According to HSE06, Pd2PBr (space group P-4m2) has a formation energy of -0.42 eV per atom.
At the r²SCAN level, Sr2MgRuSi2 (space group P4/nmm) shows a formation energy of -0.54 eV per atom.
According to HSE06, Nb7V8AsO32 (space group P1) has a volume of 10.5 Å³ per atom.
In the lab, BaNb2O3(PO4)2 (R-3m) shows a band gap of 3.55 eV (powder, UV/Vis spectroscopy). According to r²SCAN, BaNb2O3(PO4)2 (space group R-3m) has a theoretical band gap of 2.48 eV.
At the r²SCAN level, AgF2 (space group I4/mcm) shows a net magnetic moment of 0.00 μB per atom.
At the r2SCAN+rVV10 level, ordered SnSe0.75S1.25 (space group P3m1) shows a formation energy of -0.48 eV per atom.
At the r2SCAN+rVV10 level, BaSnN2 (space group P2_12_12_1) shows a formation energy of -0.53 eV per atom.
According to r2SCAN+rVV10, KLa4InTe4(1 1 3) surface (space group P2/m) has a work function of 3.29 eV.
According to r²SCAN, Hf3N4 (space group P2/c) has a shear modulus of 117 GPa and a Young's modulus of 293 GPa.
According to r2SCAN+rVV10, In6AlAs7 (space group R3) has a density of 5.40 g/cm³, an energy above competing phases of 2 meV/atom and a cohesive energy of 3.33 eV/atom.
At the HSE06+D3 level, Mg2Ga2Se3S2 (space group P-3m1) shows a theoretical least direct gap of 1.78 eV, a theoretical band gap with spin-orbit coupling of 1.64 eV, a density of 4.26 g/cm³ and an energy above competing phases of 10 meV/atom.
According to r²SCAN, Rb3InSb2 (space group Ibam) has a bulk modulus of 13 GPa.